Computed values

According to rVV10, CaV2O6 (C2/m) has a cell parameter a of 9.828 Å, a lattice parameter b of 3.663 Å, a cell parameter along the c axis of 7.200 Å and an angle between the a and c axes of 105.40 °. In experiments on it, a = 10.049, b = 3.671, c = 7.033 Å (powder XRD, on the paper's own axes).